Simulation summary

DFT (LDA) run on Ta2W2Cu (space group I4/mmm) finished: heat of formation = 0.07 eV/atom
DFT-PBEsol run on LaCoNb2O7Br (space group P4/mmm), +0.75% biaxial strain in the (001) plane finished: net magnetic moment μ = 0.25 μ_B/atom
DFT-r2SCAN run on HfPdSi (space group Pnma), +3% biaxial strain in the (001) plane finished: E_strained − E_unstrained = 27.46 meV atom⁻¹, average in-plane stress (tensile positive) = 8.742 GPa
WC run on A15 Nb3Al, at 1.5 GPa finished: average volume per atom = 17.0 Å3/atom
DFT-r2SCAN run on Ge4Si7C (space group P3m1), +1.5% biaxial strain in the (0001) plane, other dimensions held finished: mean nearest-neighbour distance = 2.301 angstrom, shortest C–neighbor distance in the first coordination shell = 2.019 angstrom, maximum first-shell C–neighbour separation r_max = 2.289 angstrom
DFT-PBEsol run on NbRuCoPt (space group Pmmm), +3% biaxial strain in the (001) plane finished: electronic density of states near the Fermi level (within about 0.2 eV) = 0.919 states/eV per atom, average vF = 3.181 10⁵ m/s, E_strained − E_unstrained = 33.50 meV atom⁻¹, average in-plane stress (tensile positive) = 12.25 GPa
v2-sregTM run on Cr3CP (space group Cmcm), spins ferromagnetic finished: electronic density of states near the Fermi level (within about 0.4 eV) = 0.868 states/eV per atom, spin polarization around the Fermi energy = 7.52 %, largest on-site spin moment = 0.946 μ_B
DFT-r2SCAN run on PbSn4S2Te3 (space group I4/mmm) finished: average volume per atom = 30.1 Å3/atom
TPSSh run on C4H5F3O3 (space group P-1), at 4.5 GPa finished: theoretical band gap = 6.11 eV
DFT-PBEsol run on ZnAl2SnO6 (space group R3) finished: hole effective mass (harmonic mean over directions) = 1.971 m_e, median energy of optical transitions = 9.946 eV
r2SCAN+D3(BJ) run on ScHf2As (space group Cmcm) finished: average volume per atom = 20.2 Å3/atom
PET-MAD-S 1.6+D3(BJ) (machine-learned potential) run on ZnN6 (space group C2), -3% biaxial strain in the (001) plane finished: average volume per atom = 13.3 Å3/atom
DFT-r2SCAN run on Al4InGaP4As2 (space group Cm), +3% uniaxial strain along [001] finished: maximum first-shell Al–neighbour separation r_max = 2.510 angstrom, mean transverse strain ε_trans = -0.704 %
MACE-MPA-0 (machine-learned potential) run on In3GaNAs3 (space group R3m) finished: heat of formation = 0.03 eV/atom
PET-OMat-S (machine-learned potential) run on AgCu2PTe4 (space group Aem2) finished: heat of formation = 0.03 eV/atom
DFT-PBEsol run on Cr3Au5 (space group Cmmm) (remark: not the ground state) finished: heat of formation = 0.24 eV/atom
DFT-r2SCAN run on Ru3Rh2Co2 (space group C2/m) (remark: doubtful: it includes the strain energy of another functional's geometry) finished: heat of formation = 0.14 eV/atom
DFT-HSE06 run on SrNiSb2O6 (space group R3) (remark: doubtful) finished: hole effective mass (harmonic mean over directions) = 1.531 m_e
DFT-PBEsol run on ZrGeO4 (space group Cmmm) finished: hole effective mass (harmonic mean over directions) = 1.691 m_e, GH = 107.0 GPa, Young's modulus (Voigt–Reuss–Hill average) = 275.9 GPa, Poisson's ratio from the Hill-averaged bulk and shear moduli = 0.289, aggregate compressional wave velocity VP = 7.976 km s⁻¹
MACE-MPA-0 (machine-learned potential) run on Ca3MgW4O16 (space group C2) finished: GH = 41.42 GPa, Young's modulus (Voigt–Reuss–Hill average) = 108.4 GPa, Poisson's ratio from the Hill-averaged bulk and shear moduli = 0.308, aggregate compressional wave velocity VP = 4.995 km s⁻¹, speed of sound (shear waves, polycrystal) = 2.629 km s⁻¹, Debye characteristic temperature from elastic data = 371.1 K
DFT-r2SCAN run on Sr2AuGa (space group Amm2) finished: average volume per atom = 30.6 Å3/atom
r2SCAN+D3(BJ) run on C5H6O2 (space group P21/c), at 3 GPa finished: average volume per atom = 7.4 Å3/atom; vs experiment: C5H6O2 (P21/c) at ambient pressure: volume 9.14 Å³/atom (163 K, diffraction)
DFT-HSE06 run on BaSnO3 (space group R-3), at 10 GPa (remark: doubtful) finished: hole effective mass (harmonic mean over directions) = 1.852 m_e
PET-OMat-S (machine-learned potential) run on LiZnCdGaSe4 (space group I-4), +0.75% biaxial strain in the (110) plane finished: E_strained − E_unstrained = 0.677 meV atom⁻¹, average in-plane stress (tensile positive) = 0.566 GPa